NaBaCoH6 (F-43m) was studied in PBEsol, where its formation energy equals -0.43 eV per atom. Within vdW-DF-C09, Ba4Au2O (P21/m) (remark: doubtful: it includes the strain energy of another functional's geometry) is found to have a formation energy of -1.15 eV per atom. Within HSE06, Ge₂ZrF₈ (C2/m, No. 12) (uniaxially strained by +1% along [010]) is found to have a theoretical energy band gap of 5.58 eV. C16H8N2 (P-1) (at 2 GPa) was studied in r2SCAN+D3(BJ), where its mean atomic volume equals 9.1 Å³ per atom. In the lab, C16H8N2 (P-1) at ambient pressure shows a volume of 10.38 Å³/atom (103 K, diffraction). A nanosheet of chromium disulfide was studied in r2SCAN (remark: not the ground state), where its workfunction equals 6.45 eV. Within r2SCAN+D3(BJ), C₁₇H₁₅NO₄ (P1, No. 1) (biaxially strained by -1% in the (001) plane) is found to have an electron effective mass m* of 4.52 m_e. Ag2CdSiSe3Te (Cm) was studied in PBEsol (remark: doubtful: the gap is so narrow that the bands may be inverted), where its hole effective mass (harmonic mean over directions) equals 0.784 m_e. Zr₂ZnN (Cmcm, No. 63) was studied in r2SCAN, where its lattice parameter a equals 3.285 Å, its unit-cell parameter b equals 17.11 Å, its cell length c equals 4.441 Å, its calculated density equals 6.965 g cm⁻³ and its ⟨d_NN⟩ equals 2.331 Å.